DFT-r2SCAN gives ε-Fe2N [P-31m] a volume of 10.1 Å³ per atom. Experiment gives it a volume of 9.75 Å³/atom (diffraction). DFT-r2SCAN gives Ag3VO4 [Pmn21, orthorhombic] a volume of 15.0 Å³ per atom. When Ag3VO4 (C2/c) is measured, the volume is 14.58 Å³/atom (100 K, diffraction).